{"compound": "2H delafossite AgAlO₂", "system": "Ag-site Nb (Nb_Ag), on 1 of 8 sublattice sites", "method": "DFT-HSE06", "theoretical largest E_g near the Fermi energy [eV]": 0.349, "theoretical energy gap between occupied and unoccupied states [eV]": 0.349, "M_tot per cell [μB]": 2, "maximum atom-resolved spin moment [μB]": 0.847, "experimental value": "undoped AgAlO2 (Pna21): band gap 2.95 eV (powder)"}
{"compound": "rock-salt YbP", "method": "HSE12s", "density of states N(E) averaged over approximately E_F ± 0.4 eV [states/eV per atom]": 0.906}